First-principles data

| crystal | symmetry | case | functional | remark | result | lab value |
|---|---|---|---|---|---|---|
| tetragonal NbRhPtPd | I-4m2, #119 | - | WC | - | electronic density of states near the Fermi level (within about 0.2 eV) 0.672 states/eV per atom; Fermi-surface average of vF 3.562 10⁵ m/s | - |
| TaPd2Ni | P4/mmm | -3.6% biaxial strain in the (001) plane | r2SCAN+rVV10 | - | average volume per atom 14 Å³ per atom | - |
| monoclinic Al4N2PSb | Pm, #6 | [001] axis strained uniaxially by +0.5% | HSE12 | - | calculated energy gap 0.0 eV | - |
| orthorhombic RuAl2 | Fddd, #70 | biaxial ε∥ = -3%, (001) plane | HSE06 hybrid DFT | - | E_strain 33.17 meV per atom; avg. in-plane stress (+ = tension) -14.06 GPa | - |
| orthorhombic osmium diboride | Pmmn, #59 | - | HSE06 hybrid DFT | - | calculated energy gap 0.0 eV | band gap = 0 eV (a metal, no gap) |
| In2GaAsPSb | Cm | +3.38% shear strain between [100] and [010] | r2SCAN meta-GGA | - | E_strain 2.481 meV per atom; τ 0.854 GPa | - |
| tetragonal K2Rb2SSe | P4mm, #99 | - | HSE06 hybrid DFT | - | average volume per atom 37 Å³ per atom | - |
| PbO | P213 | - | HSE06 hybrid DFT | - | average volume per atom 20 Å³ per atom | PbO (P4/nmm): volume = 19.63 Å³/atom (78 K, diffraction) |
| Al3NAs2 | I-4m2 | at 8 GPa | DFT (PBEsol) | - | average volume per atom 16 Å³ per atom | - |
| tetragonal MgCd2Hg2Se5 | I-4m2, #119 | [110] axis strained uniaxially by -1.2% | DFT (PBEsol) | doubtful: the gap is so narrow that the bands may be crossed or inverted | calculated energy gap 0.1 eV | - |
| triclinic AgZn3InSe5 | P1, #1 | - | DFT (PBEsol) | - | average volume per atom 24 Å³ per atom | - |
| orthorhombic W3VCN | Imm2, #44 | biaxial ε∥ = +3%, (010) plane | PET-MAD-S 1.6 (machine-learned potential) | without LO-TO splitting | maximum zone-center phonon frequency (no LO-TO splitting) 684 cm^-1 | - |
| monoclinic Sc2InAlN4 | P2/m, #10 | - | DFT (PBEsol) | - | Debye temperature from elastic constants 724.7 K | - |
| rock salt aluminum arsenide | Fm-3m, #225 | - | HSE06 hybrid DFT | - | electronic density of states near the Fermi level (within about 0.2 eV) 0.306 states/eV per atom; Fermi-surface average of vF 8.664 10⁵ m/s | - |
| BaSrTe2 | P4/mmm | at 1 GPa | r2SCAN meta-GGA | - | average volume per atom 40 Å³ per atom | - |
| monoclinic MgCdZn2Te3Se | Cm, #8 | - | r2SCAN meta-GGA | - | average bond length from Te to its 4 closest atoms 2.728 Å; average bond length from Se to its 4 closest atoms 2.563 Å | - |
| monoclinic YPb2BiO6 | C2/m, #12 | in the YPb2SbO6 lattice | DFT (PBEsol) | - | calculated energy gap 1.5 eV | - |
| chalcopyrite MgGeSb2 | - | - | N12 | - | average volume per atom 31 Å³ per atom | - |
| tetragonal Rb2ZrBr6 | I4/m, #87 | - | r2SCAN meta-GGA | - | average volume per atom 35 Å³ per atom | - |
| cubic NiAl7 | Fm-3m, #225 | - | DFT (PBEsol) | - | incompressibility 103 GPa | - |
| tetragonal Sc2HfCdC | P4/mmm, #123 | in the Sc2HfInC lattice | LDA (VWN) | - | electronic density of states near the Fermi level (within about 0.2 eV) 0.775 states/eV per atom | - |
| YCuSe2 | R-3m | - | r2SCAN meta-GGA | - | hole effective mass (harmonic mean over directions) 0.514 m₀ | - |
| triclinic Ba2Ga2TaNbO10 | P-1, #2 | biaxial ε∥ = -1.2%, (001) plane | r2SCAN meta-GGA | without LO-TO splitting | maximum zone-center phonon frequency (no LO-TO splitting) 878 cm^-1 | - |
| rhombohedral BaCa2SeO6 | R-3, #148 | - | HSE06 hybrid DFT | without LO-TO splitting | maximum zone-center phonon frequency (no LO-TO splitting) 715 cm^-1 | - |